DFT results

[DFT-r2SCAN] W2Mo in C2/m, (100) slab, 14.3 Å thick film: work function = 4.00 eV
[DFT (LDA)] TaRuO4 in Cmmm, (100) slab, 12.8 Å thick film: work function = 4.95 eV
[DFT-PBEsol] Ni3S2 in R32, (0001) slab, 4.7 Å thick film: work function = 5.37 eV
[DFT-PBE] TaWSi4 in Cmmm, (010) surface, 15.9 Å film: work function = 4.22 eV
[DFT-r2SCAN] Pt2Mo-type VNi2, (001) slab, 3.7 Å thick film: work function = 5.05 eV
[DFT-r2SCAN] RuCuAl2 in Cmme, (110) slab, 8.6 Å thick film: work function = 4.72 eV
[DFT-PBEsol] TaNiSi in F-43m, (110) slab, 9.9 Å thick film: work function = 4.81 eV
[optB88-vdW] Ga2PSb in R-3m, (11-20) slab, 5.6 Å thick film: work function = 4.39 eV
[DFT-PBEsol] HfTiGe2 in P21/m, (010) slab, 7.6 Å thick film: work function = 3.79 eV
[r2SCAN+rVV10] WMoTe4, In_Mo defect in a sheet, 1 out of 6 (remark: doubtful): work function = 4.81 eV
[r2SCAN+D3(BJ)] MgIn2 in C2/m, (010) slab, 8.7 Å thick film: work function = 4.04 eV
[DFT-PBEsol] KNi2Se2 in I4/mmm, (100) slab, 3.9 Å thick film: work function = 4.41 eV
[DFT-PBE] TiSi2, thin film exposing the (001) face, ≈11-Å-thick layer: work function = 3.73 eV
[DFT-PBE] WGeSi in I4mm, (100) slab, 8.2 Å thick film: work function = 4.82 eV
[DFT-PBE] tetragonal MoO2, (100) slab, 4.7 Å thick film: work function = 4.38 eV; vs experiment: MoO2 (P21/c): work function 5.9 eV (photoemission spectroscopy)
[DFT-PBE] Na2Au in I4/mcm, (100) slab, 14.8 Å thick film: work function = 2.53 eV
[DFT-r2SCAN] CuSn4 in Ccce, (110) slab, 8.3 Å thick film: work function = 4.21 eV
[revPBE] beta-tin-type InSb, (100) slab, 17.9 Å thick film: work function = 4.09 eV; vs experiment: InSb (F-43m): work function 4.77 eV (300 K, photoelectric emission)
[PBE+D3(BJ)] MoReS2Te2 in Cm, ultrathin sheet, layer number N = 1 (remark: doubtful): work function = 3.68 eV
[DFT-PBE] CoPdNi2 in C2/m, (010) slab, 5.2 Å thick film: work function = 4.48 eV
[DFT (LDA)] ScSbSeTe2 in R3m, sheet, 3 layers (remark: doubtful): work function = 5.84 eV
[PBE+D3(BJ)] β-MoTe2, ultrathin sheet, 2 ML: work function = 4.44 eV; vs experiment: MoTe2 (1T' (monoclinic), P21/m): work function 4.5 eV (film, UPS)
[DFT-r2SCAN] Ta2MoCN2 in Amm2, (010) surface, 9.1 Å film: work function = 4.50 eV
[DFT-PBEsol] TaNbAsP in Imm2, (100) slab, 6.7 Å thick film: work function = 4.81 eV